Comparing methods with experiment: lattice constant a

### half-Heusler ThPtSn
| source | value | notes |
|---|---|---|
| r2SCAN | 6.797 Å | calculated |
| measured | 6.736 Å | - |

### pyrochlore PbSnO3
| source | value | notes |
|---|---|---|
| r2SCAN+rVV10 | 10.61 Å | calculated |
| r2SCAN | 10.62 Å | calculated |
| measured | 10.719 Å | diffraction |

### NaLaO2 (I41/amd)
| source | value | notes |
|---|---|---|
| PBEsol | 4.768 Å | calculated |
| PBE | 4.817 Å | calculated |
| measured | 4.8 Å | α-LiFeO2 type |

### Ba3V2O8 (R-3m)
| source | value | notes |
|---|---|---|
| PBE0 | 5.801 Å | calculated |
| PBE | 5.855 Å | calculated |
| HSE06 | 5.806 Å | calculated |
| measured | 5.762 Å | Sr3(PO4)2 type, single crystal, X-ray diffraction |
| measured | 5.78 Å | single crystal, 298 K |
| measured | 5.785 Å | powder X-ray diffraction |
| measured | 5.762 Å | diffraction |

### TiFe2Al (Fm-3m)
| source | value | notes |
|---|---|---|
| r2SCAN | 5.793 Å | calculated |
| PBEsol | 5.756 Å | calculated |
| measured | 5.879 Å | L2_1 |
| measured | 5.881 Å | polycrystal, Guinier X-ray powder diffraction |
| measured | 5.878 Å | X-ray diffraction |

### CdCl2-type CdBr2 (R-3m)
| source | value | notes |
|---|---|---|
| rev-vdW-DF2 | 4.008 Å | calculated |
| PBE+D3(BJ) | 3.998 Å | calculated |
| r2SCAN+D3(BJ) | 3.992 Å | calculated |
| measured | 3.95 Å | - |
| measured | 3.985 Å | CdCl2 type |
| measured | 3.965 Å | trigonal |

### hexagonal CdTe
| source | value | notes |
|---|---|---|
| PBE | 4.675 Å | calculated |
| LDA | 4.534 Å | calculated |
| HSE06 | 4.637 Å | calculated |
| measured | 4.57 Å | wurtzite, 298 K |
| measured | 4.58 Å | wurtzite |

### LaIrGe3 (I4mm)
| source | value | notes |
|---|---|---|
| PBE | 4.474 Å | calculated |
| PBEsol | 4.412 Å | calculated |
| r2SCAN | 4.449 Å | calculated |
| measured | 4.434 Å | single crystal, 300 K, single-crystal X-ray diffraction |